Crystal & Space group & System & Method & Remark & Result & experimental value \\
\hline
Zr3Se2S4 & P-1 & -0.5% (001) biaxial strain & r2SCAN+D3(BJ) & - & directionally averaged hole effective mass (harmonic mean) 0.726 m₀; E_strain 0.640 meV/atom; direction-averaged in-plane stress σ_ip (positive for tension) -0.796 GPa & - \\
ordered Ga0.5Al0.5Sb & P3m1 & +2% (11-20) biaxial strain & DFT-PBEsol & - & lowest q = 0 optical phonon frequency ν_opt (minus sign if imaginary) 43.86 cm-1 & - \\
intermetallic Pt3NiAl4 & R3 & -0.5% (0001) biaxial strain & EAM (force field) & - & lowest q = 0 optical phonon frequency ν_opt (minus sign if imaginary) 51.61 cm-1 & - \\
zinc-blende FeN & - & - & DFT-PBE & without LO-TO splitting & highest-frequency Γ mode without LO–TO splitting 631 cm-1 & - \\
θ-TaN & P-6m2 & under biaxial strain of +1.5% in the (0001) plane, other dimensions fixed & PBE+SOC & - & computed E_g 0.00 eV & unstrained TaN (ε, hexagonal, P-62m): band gap = 0 eV (a metal, no gap) \\
ordered Sc0.5Al0.5N & P3m1 & +3.6% uniaxial strain parallel to [11-20] & DFT-HSE06 & - & computed smallest valence-to-conduction band gap at the same k-point 4.359 eV & - \\
SiP & - & 2D form, at the lattice parameters of GeP & PBE0@PBE & - & E_vac − E_CBM 3.41 eV & - \\
TeCrO6 & Pm & - & PBE+D3(BJ) & - & computed smallest valence-to-conduction band gap at the same k-point 1.151 eV & - \\
ordered Ga0.5Al0.5N & P3m1 & - & GW (G₀W₀@PBEsol) & - & computed smallest valence-to-conduction band gap at the same k-point 4.298 eV & - \\
zirconium molybdenum nitride (ZrMoN2) & P-3m1 & - & PET-OMat-S (machine-learned potential) & - & single-crystal elastic constant C44 183.3 GPa; Poisson's ratio (Voigt–Reuss–Hill average) 0.261; longitudinal acoustic velocity (polycrystalline average) 7.552 km s⁻¹; S-wave velocity of the polycrystalline material 4.295 km s⁻¹; Θ_D (elastic) 635.5 K & - \\
strontium lanthanum iron oxide (Sr2LaFe4O8) & Cmmm & - & PBE+U & - & unit cell dimension a 4.064 Å; b 27.36 Å; lattice constant c 3.879 Å & - \\
MoWSe4 & P-3m1 & +2.4% uniaxial strain along [11-20] & MACE-MPA-0+D3(BJ) (machine-learned potential) & - & average volume per atom 20.8 Å^3/atom & - \\
lithium tantalum niobium oxide (Li2TaNbO6) & R-3 & - & mBJ & - & directionally averaged hole effective mass (harmonic mean) 2.241 m₀ & - \\
CsCl-type RuGa & - & - & DFT-PBEsol & doubtful: it includes the strain energy of another functional's geometry & E_form -0.27 eV/atom & formation enthalpy = -70.8 kJ/mol (give or take 0.024, by direct synthesis calorimetry) \\
lanthanum ruthenium copper antimonide (La2RuCuSb4) & P-4m2 & +0.5% (100) biaxial strain & MACE-MPA-0 (machine-learned potential) & - & E_strain 0.344 meV/atom; direction-averaged in-plane stress σ_ip (positive for tension) 0.431 GPa & - \\
rock-salt CdS & - & - & LAK & - & average volume per atom 21.4 Å^3/atom & CdS (F-43m): volume = 24.81 Å³/atom (diffraction) \\
VMoGe2Si2 & F222 & - & PET-OMat-S (machine-learned potential) & without LO-TO splitting & highest-frequency Γ mode without LO–TO splitting 393 cm-1 & - \\
hafnium tantalum aluminum carbide (HfTaAlC) & P-6m2 & - & DFT-PBE & - & electronic density of states near the Fermi level (within about 0.4 eV) 0.306 states/eV per atom & - \\
W2S3Te & P3m1 & -3.6% uniaxial strain along [1-100] & PBE+D3(BJ) & - & average volume per atom 18.5 Å^3/atom & - \\
clinoenstatite (MgSiO3) & P21/c & - & PBE+D3(BJ) & - & m_e* 0.43 m₀ & - \\
ordered Ga0.5Al0.5Bi & P-4m2 & +2% uniaxial strain parallel to [001] & DFT-PBE & - & lowest q = 0 optical phonon frequency ν_opt (minus sign if imaginary) 35.63 cm-1 & - \\
Cd2SbTaAs4 & Pmm2 & - & MACE-MPA-0 (machine-learned potential) & - & average volume per atom 28.7 Å^3/atom & - \\
SnNb2CGe2 & I-4m2 & - & DFT-PBE & doubtful & electronic density of states near the Fermi level (within about 0.2 eV) 0.453 states/eV per atom & - \\
chromium nickel selenide (CrNiSe2) & P-3m1 & at p = 7.5 GPa & DFT-r2SCAN & - & electronic density of states near the Fermi level (within about 0.2 eV) 0.302 states/eV per atom; average v_F 3.601 10⁵ m/s; spin polarization near the Fermi level 98.30 %; largest local spin magnetic moment μ_spin 3.049 Bohr magnetons & - \\
indium aluminum nitride (In5AlN6) & R3 & - & DFT-r2SCAN & - & theoretical density 6.487 g/cm^3; average distance from each atom to its closest neighbor 2.043 Å; unit cell dimension a 6.013 Å; lattice constant c 16.80 Å; average nearest-neighbor distance at the 4-coordinate In site 2.163 Å & - \\
WMo3N4 & P-6m2 & -1.5% biaxial strain in the (0001) plane & DFT-PBE & - & unit cell dimension a 2.818 Å; lattice constant c 11.54 Å; theoretical density 11.04 g/cm^3; average distance from each atom to its closest neighbor 2.148 Å; shortest N–X distance (X in the first shell) 2.125 Å; distance from N to its farthest first-shell neighbor 2.244 Å & - \\
CuPt-ordered InP0.5As0.5 & R3m & -0.5% uniaxial strain parallel to [0001] & DFT-r2SCAN & - & lowest q = 0 optical phonon frequency ν_opt (minus sign if imaginary) 48.89 cm-1 & - \\
α-PbO2-type TiO2 & - & -2% uniaxial strain parallel to [010] & DFT-PBE & - & computed smallest valence-to-conduction band gap at the same k-point 2.548 eV & unstrained TiO2 (anatase, I41/amd): smallest direct gap = 3.98 eV (experiment quoted from earlier work) \\
cubic Cs2ZrI6 & - & - & DFT-PBE & doubtful & m_e* 1.19 m₀ & - \\
zirconium tungsten nitride (ZrWN2) & P3m1 & - & SevenNet-0 (machine-learned potential) & - & lowest q = 0 optical phonon frequency ν_opt (minus sign if imaginary) 33.62 cm-1 & - \\
lithium zinc titanium hydride (Li2ZnTiH8) & P-1 & at p = 5 GPa & DFT-PBEsol & - & theoretical density 2.719 g/cm^3; average distance from each atom to its closest neighbor 1.758 Å; shortest Li–X distance (X in the first shell) 1.795 Å; distance from Li to its farthest first-shell neighbor 2.111 Å; relative change in volume ΔV/V_0 -15.91 % & - \\
RbCs4I3Br2 & P4/mmm & - & DFT-PBE & - & E_form -1.71 eV/atom & - \\